Simulation summary

We ran DFT-LDA on Sc6Mg2Zn in I4/mmm and found that its compression modulus is 59 GPa.

When ZnGaAs3 in Pnn2 is calculated with r2SCAN meta-GGA, the compression modulus is 61 GPa.

When Sr2RhCd in P21/m is calculated with r2SCAN meta-GGA, the compression modulus is 33 GPa.

When TlTe in R3m is calculated with r2SCAN+rVV10, the compression modulus is 22 GPa.

When Zr2NbBeB5 in P3m1 is calculated with r2SCAN meta-GGA, the compression modulus is 239 GPa.

We ran r2SCAN meta-GGA on Mg2AlO2(BO3) in Pbam and found that its compression modulus is 182 GPa.

We ran DFT (PBEsol) on Bi4Te in P-3m1 and found that its compression modulus is 48 GPa.

We ran r2SCAN meta-GGA on CuGaS2 in Pca21 and found that its compression modulus is 85 GPa. Measurements on CuGaS2 (I-42d) find a bulk modulus of 97 GPa.